r2SCAN predicts that Ga3Al2P2Bi3 (No. 160) has an enthalpy of formation of -0.1 eV per atom.
PET-OMAD-S (machine-learned potential) predicts that Al2GaP2As (No. 119) has a lowest ω_opt(Γ) (< 0 if imaginary) of 87.43 cm-1.
HSE06+D3(BJ) gives InHS (No. 2) a mean atomic volume of 21 Å³ per atom.
r2SCAN gives SbGaF6 (No. 148) a theoretical density of 4.459 g/cm³, a nearest-neighbor distance averaged over all atoms of 1.934 Å, a cell length a of 5.246 Å, a cell length c of 14.32 Å and an average nearest-neighbor distance at the 6-coordinate Ga site of 1.895 Å.
PBEsol predicts that gray tin (elemental tin) has a mean atomic volume of 35 Å³ per atom. In experiments on it, the volume is 34.19 Å³/atom (diffraction).
PBEsol gives Al4ZnIr5 (No. 123) (remark: without LO-TO splitting) a maximum zone-center phonon frequency (no LO-TO splitting) of 442 cm-1.
rVV10 predicts that SnGe2S5Te (P1) (on the lattice of Hf2SnS5Te) (remark: without LO-TO splitting) has a maximum zone-center phonon frequency (no LO-TO splitting) of 300 cm-1.
r²SCAN+D4 gives Lu2O2Te (P-3m1) (-1% biaxial strain in the (10-10) plane) a mean atomic volume of 17 Å³ per atom.
r²SCANh gives CaAgAs (P63mc) a calculated minimum direct energy gap of 0.688 eV.
mBEEF predicts that Cs2FeCdC6N6 (Fm-3m) (at 8 GPa) has a mean atomic volume of 17 Å³ per atom.
PET-OMat-S (machine-learned potential) predicts that InTi2C (R3m) (remark: without LO-TO splitting) has a maximum zone-center phonon frequency (no LO-TO splitting) of 631 cm-1.
OFR2 gives CsRbAu2 (P4/mmm) a conduction-band effective mass of 0.25 mₑ.